Calculated properties

According to PET-MAD-S 1.6 (machine-learned potential), Ba2MgAsSb (space group Cmc21) has a cell volume per atom of 35.1 Å^3/atom.
At the DFT-PBEsol level, orthorhombic VFe2Pd6 (space group Fmmm, No. 69) (remark: doubtful) shows a cell volume per atom of 13.7 Å^3/atom.
At the MACE-MPA-0+D3(BJ) (machine-learned potential) level, monoclinic Rb8SeSTe2 (space group P2/m, No. 10) shows a cell volume per atom of 45.2 Å^3/atom.
At the DFT-r2SCAN level, cubic Pd3Ag (space group Pm-3m, No. 221) shows a cell volume per atom of 15.4 Å^3/atom.
According to PET-MAD-S 1.6 (machine-learned potential), monoclinic Ba3Cu4Sb4 (space group C2/m, No. 12) has a cell volume per atom of 26.8 Å^3/atom.
According to PET-OMat-S (machine-learned potential), Mg2AgInS4 (space group Fmm2) has a cell volume per atom of 24.1 Å^3/atom.
According to DFT-r2SCAN, rhombohedral CrWN2 (space group R3m, No. 160) (remark: not the ground state) has a cell volume per atom of 9.6 Å^3/atom.
At the DFT-PBEsol level, Co2Fe3Ni3 (space group P4mm) shows a cell volume per atom of 10.7 Å^3/atom.
According to DFT-PBEsol, monoclinic CdIn2SnAs3P (space group Cm, No. 8) has a cell volume per atom of 27.4 Å^3/atom.
At the SevenNet-l3i5 (machine-learned potential) level, trigonal Sc3Pt2 (space group P-3m1, No. 164) shows a cell volume per atom of 21.1 Å^3/atom.
According to DFT-r2SCAN, cotunnite PbCl2 (space group Pnma, No. 62) has a cell volume per atom of 27.1 Å^3/atom. Measurements on it find a volume of 25.91 Å³/atom (diffraction).
At the MACE-MPA-0 (machine-learned potential) level, monoclinic Ga12TeSe5S4 (space group P2/m, No. 10) shows a cell volume per atom of 21.6 Å^3/atom.
At the DFT-r2SCAN level, tetragonal MgRh3In2 (space group P4/mmm, No. 123) shows a cell volume per atom of 15.9 Å^3/atom.
At the DFT-HSE06 level, monoclinic Ag4Au5Cu (space group P2/m, No. 10) shows a cell volume per atom of 17.0 Å^3/atom.
According to DFT-r2SCAN, monoclinic Pd8Cd5Au3Bi2 (space group Cm, No. 8) has a cell volume per atom of 17.9 Å^3/atom.
According to DFT-r2SCAN, tetragonal CdHg3Se4 (space group I-42m, No. 121) has a cell volume per atom of 29.5 Å^3/atom.